According to BLYP, CaMn2Sb2 (space group P-3m1) (-0.8% biaxial strain in the (0001) plane) has a highest spin moment of any atom of 3.994 μB, a strain energy per atom of 0.921 meV per atom and a direction-averaged in-plane stress σip (positive for tension) of -0.615 GPa. In experiments on unstrained CaMn2Sb2 (trigonal CaAl2Si2-type, P-3m1), the ordered moment is 2.8 μB (for Mn, neutron diffraction).
At the DFT-PBE level, an atomically thin sheet of ReSTe shows a DOS near EF (about ±0.2 eV) of 0.868 states/eV per atom.
According to optB88-vdW, rhombohedral ZrW₃TiC₅ (space group R3m) (under 12 GPa pressure) has a DOS near EF (about ±0.2 eV) of 0.430 states/eV per atom.
According to WC, an atomically thin sheet of ZrTe₅ (under an in-plane biaxial strain of +2.4%) (remark: doubtful) has a workfunction of 4.58 eV.